## Al1 Li1 Mo1 Os1 in F4̄3m, cubic
r²SCAN results
lattice parameter a: 6.039 Å
density ρ: 9.655 g/cc
nearest-neighbor distance averaged over all atoms: 2.615 Å
shortest Li nearest-neighbour distance: 2.615 Å
longest Li bond length in the first coordination shell: 2.615 Å

## Rh2 Sn1 Y1 in I4/mmm, tetragonal
r²SCAN results
lattice parameter a: 4.495 Å
c lattice constant: 7.126 Å
density ρ: 9.536 g/cc
nearest-neighbor distance averaged over all atoms: 2.868 Å
shortest Sn nearest-neighbour distance: 2.868 Å
longest Sn bond length in the first coordination shell: 3.563 Å

## 2H-SnS2 in P-3m1, -0.8% uniaxial strain along [11-20]
r2SCAN+D3(BJ) results
lattice parameter a: 3.656 Å
c lattice constant: 5.960 Å
density ρ: 4.422 g/cc
nearest-neighbor distance averaged over all atoms: 2.562 Å
shortest Sn nearest-neighbour distance: 2.562 Å
longest Sn bond length in the first coordination shell: 2.573 Å
observed: unstrained SnS2 (P-3m1): a = 3.651, c = 5.904 Å (single crystal, vapor transport, 750-700 C, X-ray diffraction); unstrained SnS2 (hexagonal, P-3m1): density 4.5 g/cm³

## ordered Si₀.₅Ge₀.₅ in P6₃mc, hexagonal
HSE results
lattice parameter a: 3.917 Å
c lattice constant: 12.86 Å
density ρ: 3.914 g/cc
nearest-neighbor distance averaged over all atoms: 2.400 Å
shortest Ge nearest-neighbour distance: 2.399 Å
longest Ge bond length in the first coordination shell: 2.420 Å

## Mg2HgZn2Se5 in R3m
HSE results
lattice parameter a: 4.163 Å
c lattice constant: 51.27 Å
density ρ: 5.016 g/cc
nearest-neighbor distance averaged over all atoms: 2.529 Å

## Be1 Cd1 S1 Se1 in Pmn2₁, orthorhombic, +2.4% biaxial strain in the (001) plane
r²SCAN results
lattice parameter a: 3.945 Å
lattice parameter b: 7.024 Å
c lattice constant: 6.215 Å
density ρ: 4.483 g/cc
nearest-neighbor distance averaged over all atoms: 2.256 Å
shortest Be nearest-neighbour distance: 2.100 Å

## Al2 Ga1 N2 P1 in Cm, monoclinic
r²SCAN results
lattice parameter a: 5.814 Å
lattice parameter b: 3.348 Å
c lattice constant: 8.433 Å
density ρ: 3.695 g/cc
nearest-neighbor distance averaged over all atoms: 1.988 Å
mean Ga–neighbor distance (4 nearest neighbors): 2.012 Å

## Ir1 Mg4 Mn1 in I422, tetragonal
r²SCAN results
lattice parameter a: 6.606 Å
c lattice constant: 5.267 Å
density ρ: 4.976 g/cc
nearest-neighbor distance averaged over all atoms: 2.735 Å
mean Mn–neighbor distance (10 nearest neighbors): 2.756 Å

## C1 Mg2 Rh6 in Fm3̄m, cubic
r²SCAN results
lattice parameter a: 7.860 Å
density ρ: 9.275 g/cc
nearest-neighbor distance averaged over all atoms: 2.188 Å

## Al3 Co1 Ta2 in R3̄m, rhombohedral, at 7.5 GPa
r²SCAN results
lattice parameter a: 4.996 Å
c lattice constant: 11.65 Å
density ρ: 9.923 g/cc
nearest-neighbor distance averaged over all atoms: 2.561 Å
shortest Ta nearest-neighbour distance: 2.845 Å
longest Ta bond length in the first coordination shell: 3.060 Å

## ordered K₀.₄Li₀.₆I in C2/m, monoclinic
HSE results
lattice parameter a: 15.64 Å
lattice parameter b: 4.576 Å
c lattice constant: 11.10 Å
density ρ: 3.451 g/cc
nearest-neighbor distance averaged over all atoms: 2.949 Å
conventional unit cell angle β: 117.3 degrees

## Hf6PtAl2 in P-62m, -3% biaxial strain in the (11-20) plane
r²SCAN results
lattice parameter a: 7.791 Å
c lattice constant: 3.238 Å
density ρ: 12.54 g/cc
nearest-neighbor distance averaged over all atoms: 2.793 Å
shortest Hf nearest-neighbour distance: 2.674 Å
longest Hf bond length in the first coordination shell: 3.303 Å
observed: unstrained Hf6PtAl2 (P-62m): a = 7.905, c = 3.344 Å (polycrystal, X-ray powder diffraction)

## NaScPb2O6 in R3
r²SCAN results
lattice parameter a: 5.586 Å
c lattice constant: 14.74 Å
density ρ: 7.231 g/cc
nearest-neighbor distance averaged over all atoms: 2.131 Å
mean Pb–neighbor distance (6 nearest neighbors): 2.201 Å

## PSF3 in Pmn21, at 0.5 GPa
HSE06+D3 results
remark: doubtful: two programs disagree under rVV10
lattice parameter a: 6.654 Å
c lattice constant: 4.756 Å
ΔV/V_0: -5.953 %

## Pb3 Se1 Te2 in Immm, orthorhombic, -1% biaxial strain in the (001) plane
HSE results
lattice parameter a: 4.475 Å
lattice parameter b: 6.356 Å
c lattice constant: 13.68 Å
density ρ: 8.161 g/cc
nearest-neighbor distance averaged over all atoms: 3.138 Å
shortest Se nearest-neighbour distance: 3.093 Å

## cubic Laves phase NbCr₂
r²SCAN results
lattice parameter a: 6.914 Å
density ρ: 7.914 g/cc
nearest-neighbor distance averaged over all atoms: 2.585 Å
shortest Nb nearest-neighbour distance: 2.866 Å
longest Nb bond length in the first coordination shell: 2.994 Å
observed: a = 6.986 Å (MgCu2 type), density 7.76 g/cm³

## HgInAsSe in R3m
r²SCAN results
lattice parameter a: 4.340 Å
c lattice constant: 21.39 Å
density ρ: 6.703 g/cc
nearest-neighbor distance averaged over all atoms: 2.608 Å

## La1 O4 Sb1 in I4₁/a, tetragonal
r²SCAN results
lattice parameter a: 5.425 Å
c lattice constant: 11.72 Å
density ρ: 6.250 g/cc
nearest-neighbor distance averaged over all atoms: 1.991 Å

## Hf1 Si4 Ti2 Zr1 in Pm, monoclinic
r²SCAN results
lattice parameter a: 5.148 Å
lattice parameter b: 3.707 Å
c lattice constant: 6.719 Å
density ρ: 6.187 g/cc
nearest-neighbor distance averaged over all atoms: 2.528 Å
conventional unit cell angle β: 90.14 degrees

## Cu2Sb-type MnAlGe in P4/nmm, +2% biaxial strain in the (110) plane
r²SCAN results
lattice parameter a: 3.885 Å
c lattice constant: 6.097 Å
density ρ: 5.578 g/cc
nearest-neighbor distance averaged over all atoms: 2.562 Å
shortest Al nearest-neighbour distance: 2.545 Å
longest Al bond length in the first coordination shell: 2.785 Å
observed: unstrained MnAlGe (Cu2Sb type, P4/nmm): a = 3.914, c = 5.933 Å; unstrained MnAlGe (tetragonal, P4/nmm): density 5.65 g/cm³

## NbO-type WN
r²SCAN results
lattice parameter a: 4.101 Å
density ρ: 14.29 g/cc
nearest-neighbor distance averaged over all atoms: 2.050 Å
shortest W nearest-neighbour distance: 2.050 Å
longest W bond length in the first coordination shell: 2.050 Å
observed: WN (phase not stated): density 15940 kg/m³

## Mo2 Ru1 V3 in P4/mmm, tetragonal
r²SCAN results
lattice parameter a: 3.031 Å
c lattice constant: 9.138 Å
density ρ: 8.818 g/cc
nearest-neighbor distance averaged over all atoms: 2.626 Å

## FeNbF6 in Fm-3m
r²SCAN results
lattice parameter a: 7.995 Å
density ρ: 3.415 g/cc
nearest-neighbor distance averaged over all atoms: 1.990 Å

## Mo3 S6 Te2 W1 in P3m1, trigonal, -1.2% biaxial strain in the (0001) plane
r2SCAN+rVV10 results
lattice parameter a: 3.220 Å
c lattice constant: 25.99 Å
density ρ: 6.543 g/cc
nearest-neighbor distance averaged over all atoms: 2.456 Å
shortest S nearest-neighbour distance: 2.397 Å
longest S bond length in the first coordination shell: 2.415 Å